As measured, MgGeO3 (phase not stated) has a formation enthalpy of -1208.3 kJ/mol (298 K). We ran r2SCAN+D3(BJ) on ilmenite-type magnesium metagermanate (space group R-3) and found that its ΔH$_{f}$ is -2.45 eV/atom.

As measured, Ti2N (P42/mnm) has a formation enthalpy of -397.4 kJ/mol (handbook value quoted as experimental). When ε-dititanium nitride (space group P4$_{2}$/mnm) is calculated with DFT-r2SCAN, the ΔH$_{f}$ is -1.47 eV/atom.

We ran SCAN+rVV10 on BaSiN$_{2}$ (space group I-42d) and found that its ΔH$_{f}$ is -1.37 eV/atom.

When Pd$_{8}$SbP$_{2}$ (space group C2/m) is calculated with r2SCAN+SOC (remark: doubtful: it includes the strain energy of another functional's geometry), the ΔH$_{f}$ is -0.49 eV/atom.

When La$_{6}$Sn$_{3}$O$_{2}$ (space group I4/mmm) is calculated with DFT-r2SCAN, the ΔH$_{f}$ is -1.74 eV/atom.

When VAl$_{2}$Fe (space group Cccm) is calculated with DFT-r2SCAN (remark: doubtful: it includes the strain energy of another functional's geometry), the ΔH$_{f}$ is -0.14 eV/atom.

We ran RPA@r2SCAN on ordered Nb$_{0.5}$Ta$_{0.5}$ (space group Cmmm) and found that its ΔH$_{f}$ is 0.00 eV/atom.

We ran DFT-PBEsol on HfRuSi (space group Pnma) and found that its ΔH$_{f}$ is -0.95 eV/atom.

We ran DFT-PBEsol on Co$_{2}$HfGe$_{2}$ (space group I4/mmm) and found that its ΔH$_{f}$ is -0.47 eV/atom.

We ran GAM on FeCdGa$_{5}$ (space group Ama2) (remark: doubtful: it includes the strain energy of another functional's geometry) and found that its ΔH$_{f}$ is -0.06 eV/atom.

When AgSeO2F (space group P21/m) is calculated with PBEsol+D3 (remark: doubtful: it includes the strain energy of another functional's geometry), the ΔH$_{f}$ is -0.78 eV/atom.

We ran DFT-HSE06 on BeSnPBi (space group Cc) and found that its ΔH$_{f}$ is -0.04 eV/atom.

We ran RPA@r2SCAN on Rb$_{2}$CdTiO$_{4}$ (space group I-4) and found that its ΔH$_{f}$ is -2.22 eV/atom.

When Zr$_{2}$Co$_{2}$Cu (space group C2/c) is calculated with SOGGA11 (remark: doubtful: it includes the strain energy of another functional's geometry), the ΔH$_{f}$ is -0.28 eV/atom.

We ran SG4 on BaScGeF (space group P4/nmm) and found that its ΔH$_{f}$ is -1.82 eV/atom.

When Mn$_{3}$Cu$_{2}$IrSi$_{6}$ (space group C2/m) is calculated with DFT (LDA) (remark: doubtful: it includes the strain energy of another functional's geometry), the ΔH$_{f}$ is -0.22 eV/atom.

When Pt2NiAl3 (space group P-4m2) is calculated with DFT-r2SCAN, the ΔH$_{f}$ is -0.72 eV/atom.

When Pb$_{4}$Rh$_{2}$Au$_{2}$CN (space group I4/mmm) is calculated with WC, the ΔH$_{f}$ is 0.39 eV/atom.

When NaSnF$_{2}$Cl (space group P2$_{1}$/m) is calculated with MS2 (remark: doubtful: it includes the strain energy of another functional's geometry), the ΔH$_{f}$ is -2.06 eV/atom.

When Ir$_{5}$Ru$_{7}$ (space group P3m1) is calculated with DFT-HSE06 (remark: doubtful: it includes the strain energy of another functional's geometry), the ΔH$_{f}$ is -0.02 eV/atom.

When Ti$_{2}$WCu$_{6}$ (space group P6/mmm) is calculated with DFT-r2SCAN, the ΔH$_{f}$ is 0.02 eV/atom.

When Ba$_{2}$SnTiO$_{6}$ (space group Fm-3m) is calculated with MACE-MPA-0 (machine-learned potential), the ΔH$_{f}$ is -2.78 eV/atom.

We ran DFT-PBEsol on WCrSi$_{3}$C$_{5}$ (space group P3m1) and found that its ΔH$_{f}$ is 0.18 eV/atom.

When HfTiCoIn (space group P4mm) is calculated with DFT-PBEsol, the ΔH$_{f}$ is -0.27 eV/atom.